## anatase HfO₂
HSE06@PBE results
calculated electronic band gap: 6.2 eV
experimental value: HfO2 (phase not stated): band gap 6.0 eV (gate oxide)

## AlBAs2 (P-6m2)
LAK results
mean density of states in a window of roughly ±0.4 eV centred on EF: 0.348 states/eV per atom

## monoclinic SiO₂ (C2/c, #15), [001] axis strained uniaxially by +0.8%
DFT-PBEsol results
mean atomic volume: 15 Å³ per atom
experimental value: unstrained SiO2 (C2/c): volume 17.22 Å³/atom (diffraction)

## orthorhombic PdNiGe₂ (palladium nickel germanide) (Pmn2₁, #31), [001] axis strained uniaxially by +4.5%
MACE-MPA-0 (machine-learned potential) results
strain energy Es: 7.342 meV atom⁻¹
stress along the uniaxial loading direction (positive for tension): 3.509 GPa